Computed values

Crystal	Symmetry	Functional	Remark	Result	experimental value
trigonal cadmium metaarsenate	No. 162	derived from DFT (r²SCAN)	-	E_g (r2SCAN starting point of G0W0) 3.07 eV	-
Li3Ni4Cu	Pmna	r²SCAN	-	ρ_calc 6.10 g cm⁻³; E_compound − E_competing phases 41 meV per atom; cohesive energy 3.36 eV/atom; density of states at the Fermi energy 0.58 per eV per atom	-
monoclinic BaP2	No. 14	HSE06	-	calculated bandgap 1.1 eV	-
cubic FeRh10B3	No. 225	r²SCAN	-	shear modulus 78 GPa; Young's modulus E 212 GPa	-
Cu2Ga2TeS3	C2	HSE06	-	calculated bandgap 1.8 eV	-
perovskite ErScO3	-	HSE06	4f levels left out	calculated bandgap 6.4 eV	-
monoclinic V2Cr2C3 (001)	No. 12	r²SCAN	-	surface formation energy 2.1 J m⁻²	-
cubic AcSb	No. 225	r²SCAN+rVV10	-	atomic volume 39 Å³/atom	-
BeCdGe2As4	I-4	r²SCAN+rVV10	-	formation energy -0.1 eV/atom	-
rhombohedral Cd3Ga2Se6	No. 146	r²SCAN	-	formation energy -0.7 eV/atom	-
cubic Pd7Zn	No. 225	r²SCAN	-	ρ_calc 11.43 g cm⁻³; E_compound − E_competing phases 9 meV per atom; cohesive energy 3.94 eV/atom; density of states at the Fermi energy 1.61 per eV per atom	-
monoclinic Ta2O3(TeO3)2 (110)	No. 14	r²SCAN	may be polar	surface formation energy 1.0 J m⁻²	-
rhombohedral Li6Pd2Si	No. 166	r²SCAN	-	ρ_calc 3.80 g cm⁻³; E_compound − E_competing phases 22 meV per atom; cohesive energy 2.86 eV/atom; density of states at the Fermi energy 0.21 per eV per atom	-
monoclinic SiPN3	No. 9	HSE06	-	calculated bandgap 5.8 eV	-
tetragonal Al2GeS	No. 122	AFQMC on cohesion (against r²SCAN)	-	auxiliary-field quantum Monte Carlo correction to the cohesive energy 0.07 eV/atom	-
hexagonal Ni5Si3	No. 193	r²SCAN	-	bulk modulus B_0 188 GPa	-
orthorhombic Ca2AlCrO5 (411)	No. 46	r²SCAN	may be polar	surface formation energy 1.8 J m⁻²	-
rhombohedral Li4Fe3GaO8	No. 166	r²SCAN+U	-	ρ_calc 4.50 g cm⁻³; E_compound − E_competing phases 35 meV per atom	-
cubic Rh2FeGa	No. 225	r²SCAN	-	ρ_calc 10.25 g cm⁻³; E_compound − E_competing phases -26 meV per atom; cohesive energy 5.14 eV/atom; density of states at the Fermi energy 0.98 per eV per atom	-
CaRhIn2	Pnma	r²SCAN	-	shear modulus 33 GPa; Young's modulus E 85.9 GPa	-
trigonal LiGeSbTe3	No. 156	r²SCAN+rVV10	-	ρ_calc 5.85 g cm⁻³; E_compound − E_competing phases 34 meV per atom; cohesive energy 3.00 eV/atom	-
monoclinic Na6Ti2O7	No. 13	the RPA on the volume (on PBEsol's orbitals)	-	V_0 (RPA) 14.23 Å³/atom	-
tetragonal CuCd2InS4	No. 121	r²SCAN	-	ρ_calc 4.75 g cm⁻³; E_compound − E_competing phases 11 meV per atom; cohesive energy 3.25 eV/atom	-
spinel magnesium chromite	-	HSE06	-	net spin moment 0.0 μB/atom	-
hexagonal phosphorus	No. 194	r²SCAN	-	atomic volume 27 Å³/atom	P (Cmce): volume = 19.03 Å³/atom (293 K, diffraction)
beta-Ag2Te	P21/c	the RPA on the volume (on r²SCAN's orbitals)	-	V_0 (RPA) 22.42 Å³/atom	volume = 22.56 Å³/atom (297 K, diffraction)
tetragonal Sc5Ni2Sb	No. 140	r²SCAN	-	bulk modulus B_0 80 GPa	-
orthorhombic RhRuO4	No. 65	r²SCAN	-	largest local moment 0.38 Bohr magnetons; saturation magnetisation μ_0M_s 0.00 T; unsigned degree of spin polarisation at E_F 0.00 %; energy gain of the FM state over the most stable alternative spin configuration -13 meV per magnetic atom	-
orthorhombic Fe5CoGa2	No. 55	r²SCAN	-	shear modulus 71 GPa; Young's modulus E 185 GPa	-
CaGdO2	R-3m	r²SCAN	-	shear modulus 82 GPa; Young's modulus E 205 GPa	-
tetragonal Hf2NbTe2	No. 139	vdW-DF3-opt2	-	calculated bandgap 0.0 eV	-
monoclinic Bi2Mn2O7	No. 12	r²SCAN+U	-	formation energy -1.3 eV/atom	-